Calculated properties

Compound & Space group & Case & Theory & Remark & Result & measured \\
\hline
cubic perovskite lead(II) titanate & - & - & vdW-DF-cx & - & cell volume per atom 12.1 Å^3/atom & PbTiO3 (P4mm): volume = 12.63 Å³/atom (diffraction) \\
Sc2Ir6B & Fm-3m & (111) face, sites: 2 & RPA, on RPBE's structures & - & ΔE_ads of CO at the RPA level -2.02 eV & - \\
hafnium indium carbide MAX phase & - & (10-10) face & r²SCAN & - & work function Φ 3.89 eV & - \\
VAu7 & Fm-3m & - & r²SCAN+rVV10 & - & E_form 0.02 eV atom⁻¹ & - \\
inverse spinel diiron nickel tetraoxide & Imma & - & r²SCAN+U+rVV10 & - & modulus of elasticity in shear 75 GPa; tensile modulus 200 GPa & NiFe2O4 (Fd-3m): Young's modulus = 180 GPa; NiFe2O4 (trevorite, Fd-3m): shear modulus = 71.3 GPa (ultrasonic) \\
Ni2AlSi3 & P-4m2 & - & r²SCAN & - & cell volume per atom 13.2 Å^3/atom & - \\
ZrNb7Ga24 & P4/mmm & (111) face & r²SCAN & - & surface formation energy 1.39 J/m2 & - \\
double perovskite Ba2ZnUO6 & - & - & G₀W₀@r²SCAN & - & quasi-particle gap from single-shot GW 4.33 eV & - \\
B19 MoIr & Pmma & V as a dilute alloying solute & LDA & - & ΔH_sol(V) -0.45 eV; heat of solution of vanadium at its solubility limit 0.22 eV; lattice volume change per dissolved vanadium atom -1.9 Å^3 & - \\
Ba2CaTeO6 & Fm-3m & - & r²SCAN & - & calculated band gap 4.20 eV & - \\
monazite-type neodymium orthoarsenate & - & neutral V_O defect & r²SCAN & 4f moments left out & total magnetic moment change ΔM upon vacancy formation 0.00 μ_B & - \\
MgGa2SiN4 & I-42m & - & r²SCAN+rVV10 & - & magnetic moment per atom 0.00 Bohr magnetons per atom & - \\
hafnium tungstate & C2/c & - & HSE06 & - & magnetic moment per atom 0.00 Bohr magnetons per atom & - \\
Be15CoS16 & I-43m & - & r²SCAN & - & E_form -1.17 eV atom⁻¹ & - \\
Hf5Ge3B & P63/mcm & - & r²SCAN & - & modulus of elasticity in shear 103 GPa; tensile modulus 250 GPa & - \\
HgXe7I8F56 & C2/m & - & r²SCAN+rVV10 & - & cell volume per atom 16.2 Å^3/atom & - \\